{"formula": "CaNiIn2", "case": "(001) film, about 8 Å thick, with Sn for the outermost In", "xc": "GGA-PBEsol", "average nearest-neighbor distance ⟨dNN⟩ [Å]": 2.624, "thickness t measured between outermost atomic centres [Å]": 6.410, "distance from a substituent to the closest unsubstituted atom of the slab [Å]": 2.539}
{"formula": "Fe₈Si", "sg": "No. 139", "case": "(101) surface, thickness t = 9.3 Å", "xc": "HSE", "workfunction [eV]": 3.9}
{"formula": "copper metagermanate", "sg": "No. 12", "case": "sheet, 1L", "xc": "HSE06+D3", "remark": "not the ground state", "largest single-site spin moment (m_max) [Bohr magnetons]": 0.737}
{"formula": "gallium(III) antimonide", "case": "Li on the Ga site, 1/16 substitution", "xc": "HSE", "calculated maximum gap around the Fermi energy [eV]": 0.779, "calculated energy separation between the highest filled and lowest empty states [eV]": 0.000, "measured": "undoped GaSb (cubic, F-43m): band gap = 0.7 eV (300 K)"}
{"formula": "Sr4Ag", "sg": "I4/m", "case": "(101) surface, 11.2 Å film", "xc": "HSE12s", "density of states within about 0.2 eV of the Fermi energy [states/eV per atom]": 1.049}
{"formula": "Sc₅As₃", "sg": "No. 193", "case": "neutral vacant As site, 32-atom supercell", "xc": "r²SCAN", "density of states within about 0.4 eV of the Fermi energy [states/eV per atom]": 0.810}
{"formula": "sodium acid fluoride", "sg": "No. 58", "case": "(001) surface, thickness t = 8.6 Å", "xc": "r²SCAN", "electron affinity (EA) [eV]": 0.8}
{"formula": "SnZrS₃", "sg": "No. 62", "case": "(010) surface, thickness t = 7.4 Å", "xc": "HISS", "calculated Eg^dir [eV]": 2.616, "measured": "bulk SnZrS3 (Pnma): band gap = 1.21 eV (powder, optical measurement)"}
{"formula": "WGa₄", "sg": "No. 229", "case": "neutral vacant Ga site, 40-atom supercell", "xc": "HSE", "calculated energy separation between the highest filled and lowest empty states [eV]": 0.000, "largest single-site spin moment (m_max) [Bohr magnetons]": 0.135}
{"formula": "Sc₂IrAl", "sg": "No. 123", "case": "(110) surface, thickness t = 9.3 Å", "xc": "r2SCAN+rVV10", "density of states within about 0.2 eV of the Fermi energy [states/eV per atom]": 0.586}
{"formula": "CaMgZn₂Al₂", "sg": "No. 164", "case": "Ga on the Zn site, 1/12 substitution", "xc": "r²SCAN", "substitution energy E_sub [eV]": -0.2}
{"formula": "Y₆Co₂Zn", "sg": "No. 71", "xc": "r2SCAN+SOC", "density of states within about 0.4 eV of the Fermi energy [states/eV per atom]": 0.975}
{"formula": "CoPtNi3", "sg": "R3m", "case": "(11-20) surface, 5.1 Å film", "xc": "LDA", "workfunction [eV]": 4.7}
{"formula": "AuIn2", "sg": "Fm-3m", "case": "Ga substituting for In, 1 in 16", "xc": "GGA-PBEsol", "remark": "doubtful", "density of states within about 0.4 eV of the Fermi energy [states/eV per atom]": 0.313}
{"formula": "HfTiAg2", "sg": "P4mm", "xc": "r²SCAN", "unit-cell edge length a [Å]": 3.351, "lattice parameter c [Å]": 6.447, "calculated density [g cm⁻³]": 10.14, "average nearest-neighbor distance ⟨dNN⟩ [Å]": 2.830, "minimum nearest-neighbour distance [Å]": 2.796}
{"formula": "Mg₂Sc₃Hf", "sg": "No. 123", "xc": "HSE", "B0 [GPa]": 58}
{"formula": "MnPd₉Au₂", "sg": "No. 123", "case": "Zn on the Au site, 1/4 substitution", "xc": "SevenNet-l3i5 (machine-learned potential)", "substitution energy E_sub [eV]": -1.1}
{"formula": "Ti5Co6Ni", "sg": "Immm", "case": "(001) surface, 5.9 Å film", "xc": "r2SCAN+rVV10", "density of states within about 0.2 eV of the Fermi energy [states/eV per atom]": 1.023}
{"formula": "VPt₄", "sg": "No. 87", "xc": "HSE", "remark": "doubtful: it includes the strain energy of another functional's geometry", "heat of formation [eV atom⁻¹]": -0.4}
{"formula": "Ti4SnC2P", "sg": "P-6m2", "case": "(11-20) surface, 7.9 Å film", "xc": "BEEF-vdW", "workfunction [eV]": 4.2}
{"formula": "PtPd₄Cu₃", "sg": "No. 51", "case": "neutral Pt-on-Cu antisite defect (site 1 of 3), vs. pure elements, 32 atoms/cell", "xc": "r²SCAN", "defect formation energy [eV]": 0.1}
{"formula": "KRuO₃", "sg": "No. 166", "case": "(101̄1) surface, thickness t = 8.9 Å", "xc": "r²SCAN", "calculated energy band gap [eV]": 0.0}
{"formula": "AgGa₃Al", "sg": "No. 186", "case": "neutral vacant Ga site (next to 3 Ag and 9 Ga), vs. pure elements, 40 atoms/cell", "xc": "SevenNet-l3i5 (machine-learned potential)", "defect formation energy [eV]": 0.1}
{"formula": "RuPtCuAl6", "sg": "P4mm", "xc": "r²SCAN", "average volume per atom [Å³ per atom]": 17}